Crystal; Space group; System; Theory; Remark; Result; measured
Fe3Co2; C2/m, #12; -; MACE-MPA-0 (machine-learned potential); -; frequency of the lowest Γ-point optical mode (negative values denote imaginary frequencies) 134.3 cm-1; -
Al2Cu3Ni3; R-3m, #166; -; DFT-PBE; -; "D_calc 7.295 g/cm^3; ⟨dNN⟩ 2.483 Å; unit-cell parameter a 4.061 Å; length of lattice vector c 20.11 Å; average distance from the Al site to its 14 nearest neighbors 2.662 Å"; -
Ti3V2S2Se8; P3m1; on the lattice of Zr3V2S2Se8; DFT-r2SCAN; -; "N(E) within ~0.4 eV of EF 0.426 states/eV per atom; spin polarisation near the Fermi level 51.16 %; largest atomic spin magnetic moment 1.438 Bohr magnetons"; -
CoFeB; Ima2, #46; under biaxial strain of -1.5% in the (001) plane; PET-OMat-S (machine-learned potential); -; "total energy per atom referenced to zero strain 5.491 meV/atom; mean in-plane stress σ∥ (positive = tensile) -6.627 GPa"; -
SnCdO2; P4/nmm, #129; -; rev-vdW-DF2; -; N(E) within ~0.2 eV of EF 0.187 states/eV per atom; -
Zn2HgS3; P3m1, #156; -; Stillinger-Weber (force field); -; "isotropic shear modulus μ (Hill approximation) 26.95 GPa; E_VRH 73.14 GPa; c11 126.9 GPa; c12 66.17 GPa; c13 63.43 GPa; c33 126.2 GPa"; -
TiBr3; R-3, #148; -; rev-vdW-DF2; -; V/N 26.8 Å^3/atom; volume 28.21 Å³/atom (diffraction)
Ta2O5; Cmmm; -2% biaxial strain in the (100) plane; RPBE; -; calculated Eg 2.08 eV; unstrained Ta2O5 (phase not stated): band gap 3.9 eV
PdPtGe2; Pmn2_1, #31; pressurized to 5 GPa; DFT-PBE; -; "unit-cell parameter a 3.640 Å; b lattice parameter 5.756 Å; length of lattice vector c 6.163 Å; D_calc 11.49 g/cm^3; ⟨dNN⟩ 2.498 Å; minimum first-shell distance around Pd 2.493 Å"; -
NbTiBaKO6; F-43m, #216; -; DFT-PBEsol; -; V/N 12.6 Å^3/atom; -
Co4RuSi10; I4/mmm, #139; -; DFT-r2SCAN; doubtful: it includes the strain energy of another functional's geometry; E_form -0.38 eV atom⁻¹; -
Co3Mo3Ta2; Amm2, #38; pressurized to 6 GPa; DFT (LDA); -; N(E) within ~0.2 eV of EF 1.235 states/eV per atom; -
NaAgB2H8; P3m1; -; DFT-PBE; -; calculated Eg (direct) 3.510 eV; -
Au7Fe; I4/mmm, #139; ε_[110] = +1%, uniaxial; EAM (force field); -; V/N 16.2 Å^3/atom; -
V3Nb2HfN6; P3m1, #156; ε_[11-20] = -1%, uniaxial; DFT-PBE; -; calculated Eg 0.00 eV; -
Pt; Fm-3m; +2.4% biaxial strain in the (111) plane, other dimensions held; DFT (LDA); -; calculated Eg 0.00 eV; unstrained Pt (Fm-3m): band gap 0 eV (a metal, no gap)
AlCaNaAs2; Pmmm, #47; -; PET-OMat-S (machine-learned potential); doubtful: it relaxed to a cell whose proportions differ from the given one's by over 8%; frequency of the lowest Γ-point optical mode (negative values denote imaginary frequencies) 82.18 cm-1; -
FeMnBr4; -; nanosheet, uniaxial ΔL/L0 = +2% along the in-plane direction orthogonal to a shortest lattice vector; DFT (LDA); doubtful: it includes the strain energy of another functional's geometry; total energy per atom referenced to zero strain 5.047 meV/atom; -
Ti2CN; P3m1, #156; ε_[0001] = +1.2%, uniaxial; PET-OMat-S (machine-learned potential); -; "total energy per atom referenced to zero strain 1.729 meV/atom; applied uniaxial stress (σ > 0 for tension) 4.753 GPa"; -
Co4GeSn; P-6m2, #187; pressurized to 7.5 GPa; DFT-PBEsol; -; V/N 11.8 Å^3/atom; -
CoAl3; P4/mmm; -; WC; doubtful: it includes the strain energy of another functional's geometry; E_form -0.20 eV atom⁻¹; CoAl3 (phase not stated): formation enthalpy -36.4 kcal/mol (298 K)
Ni2Pt2GeSi3; Pm, #6; under biaxial strain of +1.6% in the (001) plane; DFT-PBEsol; -; "N(E) within ~0.2 eV of EF 0.295 states/eV per atom; total energy per atom referenced to zero strain 5.564 meV/atom; mean in-plane stress σ∥ (positive = tensile) 4.193 GPa"; -
HgCdBr4; -; nanosheet; DFT-PBE; -; calculated Eg (direct) 2.173 eV; -
GaAs; -; under biaxial strain of -0.75% in the (110) plane; GFN1-xTB (tight binding); -; frequency of the lowest Γ-point optical mode (negative values denote imaginary frequencies) 214.1 cm-1; -
Ni8CoFe3; P2/m, #10; under biaxial strain of +1.5% in the (010) plane; DFT (LDA); -; magnetization M 1.21 μB/atom; -
Pd2Co5Fe; P3m1, #156; -; DFT (LDA); -; E_form 0.10 eV atom⁻¹; -
hcp Ni; P6_3/mmc, #194; under biaxial strain of -1.6% in the (11-20) plane; DFT-PBEsol; -; (11-20) out-of-plane strain 1.632 %; -
cubic CaF2; -; -; revPBE; -; "frequency of the lowest Γ-point optical mode (negative values denote imaginary frequencies) 205.4 cm-1; mean electronic dielectric constant ε∞ 2.221; mean long-wavelength refractive index 1.490; refractive index difference ne − no 0.000"; "electronic permittivity 2.045 (fluorite), refractive index 1.434 (fluorspar, at 589 nm); CaF2 (Fm-3m): size of the birefringence 0.0025 (evaporated film, from columnar microstructure, optic axis normal to film)"
MoCo; R-3m; -0.75% biaxial strain in the (0001) plane; DFT-PBE; -; (0001) out-of-plane strain 0.385 %; -
Zn3HgSe2Te2; Pmm2, #25; -; DFT-PBEsol; doubtful: the gap is so narrow that the bands may be inverted; CBM effective mass 0.04 m0; -
Ge4SSe2Te; Pm, #6; -; rev-vdW-DF2; -; E_form -0.22 eV atom⁻¹; -
Bi3SbS6; R3m; -; PBE+D3(BJ); -; calculated Eg (direct) 0.442 eV; -